compound & symmetry & case & theory & remark & result & experiment \\
\hline
tetragonal PbTiO3 & P4mm & - & PBE & - & calculated minimum direct band gap 2.911 eV & - \\
fluorite hafnium(IV) oxide & - & at 6 GPa & r2SCAN & - & effective mass of electrons 0.84 m_0 & - \\
NbMo3Te8 & P-6m2, hexagonal & - & PET-OMat-S (machine-learned potential) & doubtful: it includes the strain energy of another functional's geometry & ΔE_f -0.31 eV/atom & - \\
HfNbTi2O8 & Cmm2, orthorhombic & - & SCAN & doubtful: it includes the strain energy of another functional's geometry & ΔE_f -3.38 eV/atom & - \\
Ca3La3Sn2 & Pmmm, orthorhombic & - & revPBE & - & D(E) averaged from about 0.2 eV below to about 0.2 eV above E_F 0.982 states/eV per atom & - \\
copper monobromide (CuBr) & - & 2D form & HSE06 & - & ionisation energy 6.37 eV & - \\
metallic silver (Ag) & R-3m, rhombohedral & - & PET-OMAD-S (machine-learned potential) & - & volume 16.6 Å³/atom & Ag (Fm-3m): volume = 17.06 Å³/atom (diffraction) \\
h-boron nitride & P63/mmc, hexagonal & +1% biaxial strain in the (0001) plane & rev-vdW-DF2 & - & volume 9.1 Å³/atom & unstrained BN (P63/mmc): volume = 9.04 Å³/atom (diffraction) \\
PbGa2Te4 & I-4m2, tetragonal & at 3 GPa & revPBE & - & D(E) averaged from about 0.2 eV below to about 0.2 eV above E_F 0.609 states/eV per atom & - \\
SnCuO2 & Pm, monoclinic & - & PBE+D3(BJ) & - & ΔE_f -0.80 eV/atom & - \\
4H-stannic sulfide & - & - & r2SCAN+D3(BJ) & doubtful: it includes the strain energy of another functional's geometry & ΔE_f -0.59 eV/atom & SnS2 (P-3m1): formation enthalpy = -150 kJ/mol (298 K, thermochemical tables) \\
GeSi6C & Pm, monoclinic & +2% biaxial strain in the (010) plane & PBEsol & - & unit-cell edge length a 6.506 Å; b-axis length 3.609 Å; cell length c 6.529 Å; crystal density 2.904 g/cm3; avg. NN distance r_NN 2.167 Å; minimum first-shell distance around C 2.011 Å & - \\
ZrWO5 & Pmn21, orthorhombic & +2.4% biaxial strain in the (010) plane & PBEsol & - & unit-cell edge length a 3.931 Å; b-axis length 3.858 Å; cell length c 13.71 Å; crystal density 5.670 g/cm3; avg. NN distance r_NN 1.907 Å; minimum first-shell distance around O 1.777 Å & - \\
Ag2CuIn & P3m1, trigonal & at 4 GPa & r2SCAN & - & calculated band-gap energy 0.00 eV & - \\
ordered Y3In0.5Ga0.5N4 & C2/m, monoclinic & +1.6% uniaxial strain along [010] & LDA & - & hole eff. mass (directional harmonic avg.) 0.557 m_0; strain-induced change in total energy 2.311 meV/atom; σ (uniaxial, tension positive) 3.532 GPa & - \\
Ir5Co3Al8 & Amm2, orthorhombic & +1% biaxial strain in the (100) plane & SevenNet-0 (machine-learned potential) & - & volume 13.0 Å³/atom & - \\
InVO4 & Cmmm & - & PBE & - & ΔE_f -1.86 eV/atom & - \\
ordered Ge1.5Si1.5N4 & C2, monoclinic & - & PBE & doubtful & hole eff. mass (directional harmonic avg.) 1.429 m_0 & - \\
KLaPdO3 & C2/m, monoclinic & -0.8% biaxial strain in the (010) plane & PBE & - & strain-induced change in total energy 1.108 meV/atom; mean in-plane stress (negative in compression) -1.177 GPa & - \\
ordered GeS0.5Se0.5 & - & 2D form & HSE06@PBE & - & calculated band-gap energy 1.58 eV & - \\
RuCoAl2 & I4/mmm, tetragonal & +2% uniaxial strain along [100] & SCAN & - & calculated band-gap energy 0.00 eV & - \\
YScAlN3 & P3m1 & - & PET-OMAD-S (machine-learned potential) & - & stiffness matrix element C44 115.8 GPa; ν_VRH 0.252; polycrystalline longitudinal sound velocity 8.384 km/s; isotropic aggregate V_S 4.829 km/s; θ_D from the mean sound velocity 713.3 K & - \\
ZrTiS4 & R-3m & - & r2SCAN & - & unit-cell edge length a 4.650 Å; cell length c 17.37 Å; crystal density 4.094 g/cm3; avg. NN distance r_NN 2.498 Å & - \\
SnTeO4 & Cmmm, orthorhombic & - & PBEsol & - & effective mass of electrons 0.44 m_0 & - \\